Calculated properties

Formula, Symmetry, System, Theory, Remark, Vacuum work function [eV], expt.
SnS2(110), Pa-3, d_slab = 6.8 Å, optB88-vdW, -, 5.33, SnS2 (P-3m1): work function = 4.81 eV (XPS secondary-electron cut-off)
Nb, -, "(111) film, about 10 Å thick", DFT (PBE), -, 3.82, -
TiAl4(001), Immm, d_slab = 7.0 Å, DFT (LDA), -, 4.66, -
HfTe2, -, two-dimensional crystal, DFT (LDA), -, 5.04, -
Zr2OsCu, P4/mmm, "(110) surface, 6.9 Å film", DFT (PBE), -, 4.00, -
IrNiGe2(100), Pmn21, d_slab = 3.6 Å, revPBE, -, 4.47, -
SnC(001), Fm-3m, d_slab = 7.1 Å, DFT (PBEsol), -, 4.41, -
NiSi, Pmmn, "(110) surface, 11.0 Å film", DFT (r2SCAN), -, 4.84, NiSi (Pnma): work function = 4.84 eV
Sc2Ni2Sn, P4/mbm, "(100) surface, 3.6 Å film", DFT (r2SCAN), -, 3.28, -
TaMoSe4, Cm, "two-dimensional crystal, 1 monolayer", DFT (PBE), -, 5.39, -
Be2PI, R3m, "two-dimensional crystal, 3L", PBEsol+SOC, doubtful, 5.23, -
Mn4Se3Te, Amm2, "sheet, 1 layer", PBE+D3(BJ), doubtful, 4.17, -
delta′-Ti2N, I41/amd, "(001) surface, 13.2 Å film", DFT (PBEsol), -, 3.64, -
arsenopyrite-type RuSbTe(001), -, d_slab = 9.1 Å, DFT (PBEsol), -, 4.65, -
PtCu5, Cmmm, "(010) surface, 16.1 Å film", DFT (PBEsol), -, 4.71, -
TiTa3NbC5, Imm2, "(010) surface, 6.7 Å film", DFT (LDA), -, 3.70, -
TaNi2, -, "(110) thin film, about 11 Å thick, with iron in place of the outermost nickel", DFT (r2SCAN), -, 5.03, -
IrCuAl4(100), I422, d_slab = 12.1 Å, DFT (PBEsol), -, 4.30, -
C11b WSi2(001), -, d_slab = 15.7 Å, rev-vdW-DF2, -, 4.68, WSi2 (I4/mmm): work function = 4.62 eV
CoNiSi2(010), Pmn21, d_slab = 5.1 Å, DFT (PBEsol), -, 4.98, -
rutile VO2(100), -, d_slab = 6.8 Å, DFT (PBE), -, 5.55, VO2 (P21/c): work function = 4.81 eV
SnGeO4, -, "(010) film, about 7 Å thick (on the ordered crystal's own axes), with S for the outermost O", DFT (PBE), -, 5.62, -
MnFe, -, "(101) thin film, film thickness ~8 Å, {111}-oriented with respect to the parent cubic axes, Pd in place of the outermost Mn", DFT (PBE), "doubtful: the cells may be in different spin or electronic states, so their differences needn't come from the stated change", 4.97, -
TiTaAl4(010), Amm2, d_slab = 9.7 Å, DFT (r2SCAN), -, 4.33, -
Ta2W2Mo3(110), C2/m, d_slab = 4.4 Å, DFT (r2SCAN), -, 4.42, -
body-centered cubic Au(110), -, d_slab = 11.7 Å, PW91, -, 5.11, "Au (fcc, Fm-3m): work function = 5.37 eV ((110) face)"
TiGeSi(100), C2/c, d_slab = 10.6 Å, DFT (PBE), -, 4.22, -
YCl, -, "substitutional S on the Cl site in a sheet, x_S = 12.5%", DFT (PBE), doubtful, 4.32, -
ordered Hf0.5Zr0.5Se2(11-20), R-3m, d_slab = 10.0 Å, DFT (PBE), -, 4.77, -
ScTaFeCo(110), P4mm, d_slab = 6.5 Å, DFT (r2SCAN), doubtful, 4.18, -
Ru, -, "(111) thin film, about 11 Å thick, with iridium in place of the outermost ruthenium", DFT (PBE), -, 5.30, -
CrTiZrN3(010), Imm2, d_slab = 8.8 Å, DFT (PBE), -, 3.05, -